{"formula": "orthorhombic TiNbCo4", "sg": "Pmma, No. 51", "xc": "DFT (PBEsol)", "formation enthalpy [eV/atom]": -0.27}
{"formula": "orthorhombic La2ScV", "sg": "Pmm2, No. 25", "xc": "DFT-LDA", "remark": "doubtful", "⟨v_F⟩ [10⁵ m/s]": 1.930}
{"formula": "trigonal Rb4SnPtBr12", "sg": "P-3m1, No. 164", "xc": "SevenNet-0 (machine-learned potential)", "remark": "without LO-TO splitting", "highest phonon wavenumber at q = 0 (without LO–TO splitting) [cm⁻¹]": 202}
{"formula": "Mg2C", "sg": "Fm-3m", "experiment": "density 2.503 g/cm³ (cubic)", "xc": "DFT (PBEsol)", "mass per unit volume [g/cm^3]": 2.528, "avg. NN distance r_NN [angstrom]": 2.347, "a [angstrom]": 5.421, "average distance from the Mg site to its 4 nearest neighbors [angstrom]": 2.347}
{"formula": "Mo6SnS8 Chevrel phase", "case": "-0.8% isotropic strain within the (10-10) plane", "xc": "SevenNet-0 (machine-learned potential)", "energy relative to the unstrained structure [meV atom⁻¹]": 0.809, "average of the two in-plane principal stresses (tension taken as positive) [GPa]": -0.839}
{"formula": "trigonal Sc2InN3", "sg": "P-3m1, No. 164", "xc": "r2SCAN+D3(BJ)", "mean high-frequency relative permittivity": 8.477, "orientationally averaged refractive index in the long-wavelength limit": 2.912}
{"formula": "trigonal In5AlN6", "sg": "P31m, No. 157", "xc": "r2SCAN meta-GGA", "m_e* [m0]": 0.08}
{"formula": "TiSiC2", "sg": "P63mc", "xc": "PW91", "harmonic mean of the directional hole effective masses [m0]": 0.593}
{"formula": "zinc-blende BeSe", "sg": "F-43m", "xc": "PBEsol+D3", "G_Hill [GPa]": 53.37, "Hill-averaged Young's modulus [GPa]": 131.5, "elastic modulus C11 [GPa]": 131.5, "elastic modulus C12 [GPa]": 57.02, "elastic modulus C44 [GPa]": 67.92}
{"formula": "beta-silicon nitride", "case": "+1% biaxial strain parallel to (0001), zero out-of-plane strain", "experiment": "Si3N4 (amorphous): electron mass 0.5 m_e (film, approximate value)", "xc": "DFT (PBEsol)", "remark": "doubtful", "m_e* [m0]": 0.50}
{"formula": "orthorhombic iron antimonate", "sg": "F222, No. 22", "case": "+1.6% isotropic strain within the (100) plane", "xc": "CHGNet 0.3.0 (machine-learned potential)", "energy relative to the unstrained structure [meV atom⁻¹]": 4.059, "average of the two in-plane principal stresses (tension taken as positive) [GPa]": 3.020}
{"formula": "orthorhombic InAg3O2", "sg": "Cmce, No. 64", "case": "-1.5% isotropic strain within the (100) plane", "xc": "DFT (PBEsol)", "a [angstrom]": 6.488, "b-axis lattice constant [angstrom]": 7.648, "c-axis length [angstrom]": 8.977, "mass per unit volume [g/cm^3]": 7.014, "avg. NN distance r_NN [angstrom]": 2.083, "shortest Ag–neighbor distance in the first coordination shell [angstrom]": 2.040}
{"formula": "tetragonal Ta2Co", "sg": "I4/mcm, No. 140", "xc": "MS2", "remark": "doubtful: it includes the strain energy of another functional's geometry", "formation enthalpy [eV/atom]": -0.23}
{"formula": "MoN", "sg": "P63/mmc", "experiment": "MoN (hexagonal): density 9.2 g/cm³ (298 K)", "xc": "r2SCAN meta-GGA", "a [angstrom]": 2.850, "c-axis length [angstrom]": 11.40, "mass per unit volume [g/cm^3]": 9.103, "avg. NN distance r_NN [angstrom]": 2.159, "shortest N–neighbor distance in the first coordination shell [angstrom]": 2.141, "maximum first-shell N–neighbour separation r_max [angstrom]": 2.214}
{"formula": "trigonal KPrH2", "sg": "P-3m1, No. 164", "case": "under 1.5 GPa pressure", "xc": "rev-vdW-DF2+U", "calculated energy band gap [eV]": 0.00}
{"formula": "orthorhombic AgFeH4", "sg": "Cmmm, No. 65", "xc": "DFT-LDA", "remark": "doubtful: it includes the strain energy of another functional's geometry", "formation enthalpy [eV/atom]": 0.17}
{"formula": "NiAs-type iron(II) oxide", "case": "+3% [11-20] uniaxial strain", "experiment": "FeO (Fm-3m): ordered moment 4.03 μB (for Fe, for the composition Fe₀.₉₉O, at 8 K, by neutron diffraction, on a powder)", "xc": "DFT (PBEsol)", "density of states within about 0.2 eV of the Fermi energy [states/eV per atom]": 0.816, "⟨v_F⟩ [10⁵ m/s]": 1.902, "maximum atom-resolved spin moment [Bohr magnetons]": 3.353}
{"formula": "orthorhombic Na2NiAlF7", "sg": "Imma, No. 74", "case": "+3.6% shear deformation between [100] and [001]", "xc": "DFT (PBEsol)", "avg. NN distance r_NN [angstrom]": 1.933, "shortest Ni–neighbor distance in the first coordination shell [angstrom]": 1.958, "maximum first-shell Ni–neighbour separation r_max [angstrom]": 1.990}
{"formula": "tetragonal WSnO4", "sg": "P4/mmm, No. 123", "case": "-1.2% isotropic strain within the (110) plane", "xc": "DFT (PBE)", "out-of-plane strain ε_⊥ for the (110) orientation [%]": 0.448}
{"formula": "CaCu3Ti4O12", "sg": "Im-3", "case": "+1.5% biaxial strain in the (111) plane", "experiment": "unstrained CaCu3Ti4O12 (Im-3): volume 10.01 Å³/atom (diffraction)", "xc": "PET-OMat-S (machine-learned potential)", "atomic volume [A^3/atom]": 10.5}
{"formula": "rutile niobium dioxide", "experiment": "NbO2 (I41/a): volume 11.72 Å³/atom (diffraction)", "xc": "DFT-LDA", "atomic volume [A^3/atom]": 11.4}
{"formula": "orthorhombic RuMnO4", "sg": "Pmmm, No. 47", "case": "-3% isotropic strain within the (001) plane", "xc": "r2SCAN meta-GGA", "magnetic moment [μB/atom]": 0.02}
{"formula": "trigonal In2NP", "sg": "P3m1, No. 156", "case": "+1.5% shear deformation between [11-20] and [0001]", "xc": "DFT (PBEsol)", "calculated energy band gap [eV]": 0.00}
{"formula": "Sn3SSe5", "case": "sheet, biaxially strained in plane by +2%", "xc": "r2SCAN meta-GGA", "remark": "doubtful", "EA [eV]": 5.29}
{"formula": "polar orthorhombic zirconium dioxide", "experiment": "volume 11.28 Å³/atom (diffraction)", "xc": "MACE-MPA-0 (machine-learned potential)", "atomic volume [A^3/atom]": 11.8}
{"formula": "rhombohedral Sc4In3N7", "sg": "R3m, No. 160", "xc": "PET-OMAD-S (machine-learned potential)", "atomic volume [A^3/atom]": 11.7}
{"formula": "orthorhombic VW2", "sg": "Fmmm, No. 69", "xc": "MACE-MPA-0 (machine-learned potential)", "atomic volume [A^3/atom]": 15.4}
{"formula": "tetragonal CSi9", "sg": "I-4, No. 82", "xc": "GFN1-xTB (tight binding)", "transverse acoustic velocity v_T in polycrystalline form [km s⁻¹]": 4.891, "Θ_D (elastic) [K]": 604.9}
{"formula": "Si4GeSn3", "sg": "Cm", "case": "-4.5% biaxial strain in the (001) plane, other dimensions held", "xc": "SCAN", "density of states within about 0.2 eV of the Fermi energy [states/eV per atom]": 0.161}
{"formula": "rhombohedral SnSSe", "sg": "R3m, No. 160", "case": "-1.6% [1-100] uniaxial strain", "xc": "DFT (PBE)", "energy relative to the unstrained structure [meV atom⁻¹]": 1.233, "uniaxial stress σ (positive in tension) [GPa]": -0.924}
{"formula": "orthorhombic zirconium titanate", "sg": "Cmmm, No. 65", "case": "+3% [001] uniaxial strain", "xc": "DFT (PBEsol)", "atomic volume [A^3/atom]": 11.7}
{"formula": "MgZnO2", "sg": "P3m1", "xc": "SevenNet-l3i5 (machine-learned potential)", "lowest ω_opt(Γ) (< 0 if imaginary) [cm⁻¹]": 129.2}